DFT results

| crystal | system | functional | volume [Å³/atom] | experimental value |
|---|---|---|---|---|
| GaP (gallium(III) phosphide) | (111)-plane biaxial strain: -2% | PBEsol | 19.5 | unstrained GaP (F-43m): volume = 20.24 Å³/atom (diffraction) |